{"compound": "LaCu2Al3", "space_group": "P6/mmm, No. 191", "method": "optB86b-vdW+U+SOC", "density of states within about 0.2 eV of the Fermi level [states/eV per atom]": 0.313}
{"compound": "TiP-type ZrAs", "space_group": "P63/mmc", "system": "at 2.5 GPa", "method": "optPBE-vdW", "density of states within about 0.2 eV of the Fermi level [states/eV per atom]": 0.332}
{"compound": "ScHf2Cu3", "space_group": "P4/mmm, No. 123", "method": "r2SCAN meta-GGA", "density of states within about 0.2 eV of the Fermi level [states/eV per atom]": 1.149, "Drude plasma energy (mean over directions) [eV]": 4.137, "Drude plasma energy (in the basal plane) [eV]": 4.309, "Drude plasma energy (along c) [eV]": 3.768, "resistivity times mean free path, ρλ (mean over directions) [10⁻¹⁶ Ω m²]": 9.249, "resistivity times mean free path, ρλ (in the basal plane) [10⁻¹⁶ Ω m²]": 8.387}
{"compound": "BaLa2Se3", "space_group": "P-3m1", "method": "r2SCAN+SOC", "density of states within about 0.2 eV of the Fermi level [states/eV per atom]": 0.453}
{"compound": "Pb4CoCuAg2N2", "space_group": "I4/mmm, No. 139", "method": "vdW-DF-cx", "density of states within about 0.2 eV of the Fermi level [states/eV per atom]": 0.459}
{"compound": "PdPt2Sb2", "space_group": "R-3m", "method": "HISS", "density of states within about 0.2 eV of the Fermi level [states/eV per atom]": 0.306}
{"compound": "HfRuCoZn", "space_group": "F-43m, No. 216", "method": "DFT (PBEsol)", "density of states within about 0.2 eV of the Fermi level [states/eV per atom]": 1.008, "mean Fermi velocity [10⁵ m/s]": 2.769, "shear modulus (Hill average) [GPa]": 70.07, "Young's modulus (Hill average) [GPa]": 187.6, "elastic constant C11 [GPa]": 262.0, "elastic constant C12 [GPa]": 159.0}
{"compound": "Y2Cu6B", "space_group": "Fm-3m", "method": "vdW-DF", "density of states within about 0.2 eV of the Fermi level [states/eV per atom]": 0.668}
{"compound": "rocksalt gallium antimonide", "method": "DFT (PBEsol)", "density of states within about 0.2 eV of the Fermi level [states/eV per atom]": 0.555, "mean Fermi velocity [10⁵ m/s]": 11.78, "energy relative to the zinc blende structure [meV/atom]": 149.4}
{"compound": "cobalt monosilicide", "space_group": "Immm, No. 71", "system": "under +1.12% shear between [010] and [001]", "method": "r2SCAN+rVV10", "density of states within about 0.2 eV of the Fermi level [states/eV per atom]": 0.518, "mean Fermi velocity [10⁵ m/s]": 3.055, "energy relative to the unstrained cell [meV/atom]": 0.653, "shear stress [GPa]": 1.639}
{"compound": "Ti3VSi2", "space_group": "Cmmm", "method": "DFT (PBEsol)", "density of states within about 0.2 eV of the Fermi level [states/eV per atom]": 0.756, "shear modulus (Hill average) [GPa]": 70.59, "Young's modulus (Hill average) [GPa]": 183.8, "Drude plasma energy (mean over directions) [eV]": 3.377, "resistivity times mean free path, ρλ (mean over directions) [10⁻¹⁶ Ω m²]": 12.75, "Poisson's ratio (Hill average)": 0.302}
{"compound": "V3Mo5", "space_group": "P4/mmm, No. 123", "system": "-1% isotropic strain within the (001) plane", "method": "SG4", "density of states within about 0.2 eV of the Fermi level [states/eV per atom]": 0.559, "energy relative to the unstrained cell [meV/atom]": 4.404, "mean in-plane stress, positive in tension [GPa]": -5.075}
{"compound": "NiCo", "space_group": "Pm-3m, No. 221", "method": "HSE06 hybrid DFT", "density of states within about 0.2 eV of the Fermi level [states/eV per atom]": 0.628, "spin polarisation near the Fermi level [%]": -59.81, "largest spin moment on one atom [μB]": 2.168, "experiment": "NiCo (alloy, Fm-3m): ordered moment 1.8 μB (for Co, neutron diffuse scattering)"}
{"compound": "Ta3PtN", "space_group": "Pm-3m", "system": "on the lattice of V3PtN", "method": "HSE06 hybrid DFT", "density of states within about 0.2 eV of the Fermi level [states/eV per atom]": 0.469}
{"compound": "DyIrSi3", "space_group": "I4mm", "system": "+2% uniaxial strain along [100], other dimensions held", "method": "MVS", "remark": "doubtful: the cells may be in different spin or electronic states, so their differences needn't come from the stated change", "density of states within about 0.2 eV of the Fermi level [states/eV per atom]": 0.726, "spin polarisation near the Fermi level [%]": -69.05, "largest spin moment on one atom [μB]": 4.836, "experiment": "unstrained DyIrSi3 (I4mm): ordered moment 8.7 μB (for Dy, average moment, incommensurate modulated structure, 161Dy Mossbauer)"}
{"compound": "VSnO2", "space_group": "R-3m, No. 166", "method": "r2SCAN+rVV10", "density of states within about 0.2 eV of the Fermi level [states/eV per atom]": 0.343, "mean Fermi velocity [10⁵ m/s]": 4.335, "spin polarisation near the Fermi level [%]": 73.42, "largest spin moment on one atom [μB]": 1.657}
{"compound": "TaPt2Ag", "space_group": "I4/mmm", "system": "on the lattice of HfPt2Ag", "method": "LAK", "density of states within about 0.2 eV of the Fermi level [states/eV per atom]": 0.691, "mean Fermi velocity [10⁵ m/s]": 1.982}
{"compound": "HfZrTiSe6", "space_group": "P312, No. 149", "system": "under an applied pressure of 1.5 GPa", "method": "rVV10", "density of states within about 0.2 eV of the Fermi level [states/eV per atom]": 0.189}
{"compound": "MgLaPd2", "space_group": "P4/mmm", "method": "r2SCAN+SOC", "remark": "doubtful", "density of states within about 0.2 eV of the Fermi level [states/eV per atom]": 0.379}
{"compound": "iridium", "system": "+1.6% (111) biaxial strain, out-of-plane dimension fixed", "method": "r2SCAN meta-GGA", "density of states within about 0.2 eV of the Fermi level [states/eV per atom]": 0.942, "mean Fermi velocity [10⁵ m/s]": 7.717, "Drude plasma energy (mean over directions) [eV]": 10.47, "Drude plasma energy (in the basal plane) [eV]": 10.47, "Drude plasma energy (along c) [eV]": 10.46, "resistivity times mean free path, ρλ (mean over directions) [10⁻¹⁶ Ω m²]": 3.812, "experiment": "Ir (Fm-3m): product of resistivity and mean free path 3.8 10⁻¹⁶ Ω m² (film, 295 K, by Fuchs' model, Fuchs-Sondheimer fit of resistivity against thickness)"}
{"compound": "Ca3Zn2Ga", "space_group": "P4/mmm, No. 123", "system": "+1% isotropic strain within the (100) plane", "method": "DFT-LDA", "density of states within about 0.2 eV of the Fermi level [states/eV per atom]": 0.555}
{"compound": "La2AuO2", "space_group": "I4/mmm, No. 139", "method": "DFT (PBEsol)", "density of states within about 0.2 eV of the Fermi level [states/eV per atom]": 0.343, "shear modulus (Hill average) [GPa]": 21.46, "Young's modulus (Hill average) [GPa]": 58.50, "elastic constant C11 [GPa]": 133.0, "elastic constant C12 [GPa]": 51.74, "elastic constant C13 [GPa]": 43.42}
{"compound": "AlB2-type NbB2", "space_group": "P6/mmm", "method": "DFT-LDA", "density of states within about 0.2 eV of the Fermi level [states/eV per atom]": 0.337, "mean Fermi velocity [10⁵ m/s]": 8.366}
{"compound": "HfAuAl", "space_group": "P6_3/mmc, No. 194", "method": "r2SCAN+rVV10", "density of states within about 0.2 eV of the Fermi level [states/eV per atom]": 0.619}
{"compound": "Ta5Ru", "space_group": "Cmmm", "method": "BEEF-vdW", "density of states within about 0.2 eV of the Fermi level [states/eV per atom]": 0.840}
{"compound": "Au4InSn3", "space_group": "Pmm2, No. 25", "method": "r2SCAN+SOC", "density of states within about 0.2 eV of the Fermi level [states/eV per atom]": 0.302}
{"compound": "ZrHfN2", "space_group": "Pmmn, No. 59", "system": "same cell size and shape as ZrTiN2", "method": "DFT (PBEsol)", "density of states within about 0.2 eV of the Fermi level [states/eV per atom]": 0.279}
{"compound": "AgCu5", "space_group": "Cmmm", "method": "WC", "density of states within about 0.2 eV of the Fermi level [states/eV per atom]": 0.303}
{"compound": "MoPd6Zn", "space_group": "P4/mmm, No. 123", "method": "PBEsol+SOC", "density of states within about 0.2 eV of the Fermi level [states/eV per atom]": 0.564}
{"compound": "HfRu2Sn", "space_group": "Fm-3m, No. 225", "system": "same cell size and shape as TiRu2Sn", "method": "r2SCAN meta-GGA", "density of states within about 0.2 eV of the Fermi level [states/eV per atom]": 0.082}
{"compound": "Ni3Ag2Bi", "space_group": "P-6m2", "method": "HISS", "density of states within about 0.2 eV of the Fermi level [states/eV per atom]": 0.414}
{"compound": "Mn3FeAl4", "space_group": "P4/mmm, No. 123", "system": "+1.5% isotropic strain within the (110) plane", "method": "DFT (PBEsol)", "density of states within about 0.2 eV of the Fermi level [states/eV per atom]": 0.768, "spin polarisation near the Fermi level [%]": -33.47, "largest spin moment on one atom [μB]": 2.087, "energy relative to the unstrained cell [meV/atom]": 4.993}